{"compound": "Sc2In2SeS5", "space_group": "Cm", "method": "optB88-vdW", "remark": "doubtful: it includes the strain energy of another functional's geometry", "E_form [eV per atom]": -1.39}
{"compound": "Ruddlesden–Popper Sr3Ti2O7", "space_group": "I4/mmm", "method": "GGA-PBEsol", "E_form [eV per atom]": -3.22}
{"compound": "orthorhombic TlNa4Cl5", "space_group": "Immm", "method": "r²SCAN", "E_form [eV per atom]": -1.88}
{"compound": "orthorhombic Ga2Al2AsSb3", "space_group": "Fmm2", "system": "Aem2 ordering", "method": "GGA-PBEsol", "E_form [eV per atom]": -0.16}
{"compound": "monoclinic Zr2Ta2C3", "space_group": "C2/m", "method": "BLYP", "remark": "doubtful: it includes the strain energy of another functional's geometry", "E_form [eV per atom]": -0.80}
{"compound": "pyrite-type SiP2", "method": "GGA-PBEsol", "E_form [eV per atom]": -0.22}
{"compound": "monoclinic SnPt2MoS8", "space_group": "P2/m", "method": "r2SCAN+rVV10", "E_form [eV per atom]": -0.51}
{"compound": "Rb3CoH6", "space_group": "Fm-3m", "method": "GGA-PBEsol", "E_form [eV per atom]": -0.25}
{"compound": "Rh4CuAl5", "space_group": "P4/mmm", "method": "rev-vdW-DF2", "remark": "doubtful: it includes the strain energy of another functional's geometry", "E_form [eV per atom]": -0.90}
{"compound": "tetragonal PtPdCuGa", "space_group": "P4mm", "method": "RPA@r2SCAN", "E_form [eV per atom]": -0.48}
{"compound": "orthorhombic BaPbBi2", "space_group": "Cmcm", "method": "r²SCAN", "E_form [eV per atom]": -0.53}
{"compound": "tetragonal LaAgAuGa2", "space_group": "P4/nmm", "method": "SevenNet-0 (machine-learned potential)", "E_form [eV per atom]": -0.54}
{"compound": "orthorhombic Y4SiGeSe2", "space_group": "Cmmm", "method": "SCAN", "remark": "doubtful: it includes the strain energy of another functional's geometry", "E_form [eV per atom]": -1.55}
{"compound": "cubic TiS2", "space_group": "Pa-3", "expt.": "TiS2 (P-3m1): formation enthalpy = -407 kJ/mol (powder, thermochemical tables of Kubaschewski et al.)", "method": "LDA", "E_form [eV per atom]": -1.19}
{"compound": "tetragonal MnSi2", "space_group": "P4/mmm", "method": "RPA@PBEsol", "remark": "doubtful: it includes the strain energy of another functional's geometry", "E_form [eV per atom]": 0.03}
{"compound": "rhombohedral Hg3MgSe2Te2", "space_group": "R3m", "method": "BEEF-vdW", "E_form [eV per atom]": -0.31}
{"compound": "tetragonal Tl2TiFCl4", "space_group": "P4/mmm", "method": "GGA-PBEsol", "E_form [eV per atom]": -1.63}
{"compound": "SrCd2Au2Al2", "space_group": "R-3m", "method": "rev-vdW-DF2", "E_form [eV per atom]": -0.41}
{"compound": "hexagonal CaAgBi", "space_group": "P63/mmc", "method": "SevenNet-0 (machine-learned potential)", "remark": "doubtful: it relaxed to a cell whose proportions differ from the given one's by over 8%", "E_form [eV per atom]": -0.54}
{"compound": "monoclinic Ni5Si", "space_group": "C2/m", "method": "r²SCAN", "E_form [eV per atom]": -0.26}
{"compound": "trigonal GeC", "space_group": "P3m1", "method": "PET-OMat-S (machine-learned potential)", "E_form [eV per atom]": 0.79}
{"compound": "monoclinic Co2TaN3", "space_group": "C2/m", "method": "r²SCAN", "E_form [eV per atom]": -0.22}
{"compound": "hexagonal YPd2Tl3", "space_group": "P6/mmm", "method": "GGA-PBEsol", "E_form [eV per atom]": -0.18}
{"compound": "orthorhombic Rh4AgCu", "space_group": "Amm2", "method": "vdW-DF-C09", "remark": "doubtful: it includes the strain energy of another functional's geometry", "E_form [eV per atom]": 0.24}
{"compound": "LaPt2Ge2", "space_group": "P4/nmm", "method": "GGA-PBEsol", "E_form [eV per atom]": -0.99}
{"compound": "Zr7AlN2", "space_group": "Fm-3m", "method": "PET-MAD-S 1.6 (machine-learned potential)", "E_form [eV per atom]": -0.96}
{"compound": "rhombohedral Zr5C4O", "space_group": "R-3m", "method": "HSE", "E_form [eV per atom]": -1.37}
{"compound": "monoclinic Cu5Co3Ni6", "space_group": "Cm", "method": "GGA-PBEsol", "E_form [eV per atom]": 0.06}
{"compound": "Sr4GeS5", "space_group": "I4/m", "method": "PET-MAD-S 1.6 (machine-learned potential)", "E_form [eV per atom]": -2.01}
{"compound": "hexagonal CaAl2P2", "space_group": "P63/mmc", "method": "r2SCAN+D3(BJ)", "E_form [eV per atom]": -0.88}
{"compound": "orthorhombic NiOBr", "space_group": "Pmmn", "method": "r²SCAN", "remark": "doubtful: it includes the strain energy of another functional's geometry", "E_form [eV per atom]": -0.80}
{"compound": "orthorhombic C8H6I2N2", "space_group": "Pca21", "method": "rev-vdW-DF2", "remark": "doubtful: it includes the strain energy of another functional's geometry", "E_form [eV per atom]": -0.01}